DFT results

MoP (space group P-6m2), +1.6% uniaxial strain along [0001], other dimensions held; AM05; calculated energy band gap 0.00 eV [measured: unstrained MoP (P-6m2): band gap = 0 eV (a metal, no gap)]
Nb2AsP (space group P-6m2); GGA-PBEsol; calculated energy band gap 0.00 eV
AsB2N (space group #115), +2% biaxial strain in the (100) plane; PBE+D3(BJ); calculated energy band gap 0.00 eV
InOF (space group R-3m); HSE06@PBE; calculated energy band gap 3.07 eV
CSi (space group #65), +4.5% shear strain between [010] and [100]; r2SCAN+D3(BJ); calculated energy band gap 0.00 eV [measured: unstrained CSi (4H, P63mc): band gap = 3.28 eV (300 K)]
Al2As2InSb (space group #119); PBE0@PBE; calculated energy band gap 2.01 eV
rock-salt CaSe (space group #225), +1.5% uniaxial strain along [001]; HSE; calculated energy band gap 3.05 eV [measured: unstrained CaSe (Fm-3m): band gap = 3.85 eV]
Al2Lu (space group #227), on the lattice of YAl2; GGA-PBE; calculated energy band gap 0.00 eV [measured: unstrained Al2Lu (C15 (Cu2Mg type), Fd-3m): band gap = 0 eV (a metal, no gap)]
KYS2 (space group R-3m); GGA-PBE; calculated energy band gap 2.28 eV [measured: KYS2 (R-3m): optical gap = 4.01 eV (at room temperature, from photoluminescence excitation spectra, on an Eu-doped single crystal)]
B1 BaTe; DFT-LDA; calculated energy band gap 1.30 eV
wurtzite AlN (space group P63mc); PBE0@PBE; calculated energy band gap 6.18 eV [measured: band gap = 6.3 eV (2H wurtzite, direct)]
Li2CuSb (space group P63/mmc); GGA-PBEsol; calculated energy band gap 0.00 eV